We ran DFT (r2SCAN) on CoCuAl intermetallic (P3m1) and found that its total magnetic moment per atom is 0.6 μ_B/atom.

We ran AM05 on AlB2-type hafnium diboride (+2% uniaxial strain along [0001]) and found that its V/N is 10 Å³/atom. As measured, unstrained HfB2 (P6/mmm) has a volume of 9.90 Å³/atom (diffraction).

We ran MS-PBEl on Pd₃In₂Sn₃ intermetallic (R-3m) (at 10 GPa) and found that its DOS within ~0.2 eV of EF is 0.354 states/eV per atom.

When barium hafnium zirconium fluoride (Ba₂HfZrF₁₂) (C222) is calculated with hybrid DFT (HSE06), the V/N is 15 Å³/atom.